formula & space group & case & functional & calculated minimum direct band gap [eV] & measured \\
\hline
Si5GeN8 & Pm & -2.4% biaxial strain in the (100) plane & PBEsol & 4.366 & - \\
monoclinic CdO$_{3}$S & P2$_{1}$/m & same cell size and shape as PbSO$_{3}$ & LDA & 2.113 & - \\
sphalerite (SZn) & - & under biaxial strain of +3% in the (001) plane & HSE06@PBE & 2.912 & unstrained SZn (zincblende, F-43m): band gap = 3.7 eV (300 K) \\
tetragonal HfO$_{8}$Si$_{2}$Ti & I$\bar{4}$m2 & - & r2SCAN & 2.975 & - \\
Ga3PAs2 & Cm & +1.2% uniaxial strain along [001] & PBE & 0.502 & - \\
orthorhombic GeHfO$_{4}$ & Cmmm & - & PBE0@PBE & 4.163 & - \\
rhombohedral Al$_{6}$As$_{6}$GaSb & R3m & under biaxial strain of -1% in the (0001) plane & PBE & 0.157 & - \\
hexagonal Al$_{2}$NP & P$\bar{6}$m2 & - & B3PW91 & 2.418 & - \\
monoclinic AlAs$_{2}$Ga & Cm & under biaxial strain of -1.6% in the (100) plane & HSE06@PBE & 1.719 & - \\
AlN & - & - & GW (G0W0@PBE) & 5.785 & band gap = 6.2 eV (adamantine, 300 K) \\
rhombohedral InSbSe$_{3}$ & R3m & under biaxial strain of -0.75% in the (0001) plane & rVV10 & 0.553 & unstrained InSbSe3 (Pnma): band gap = 0.92 eV (optical measurement) \\
trigonal In$_{4}$S$_{3}$Se & P3m1 & - & HSE06@PBE & 1.352 & - \\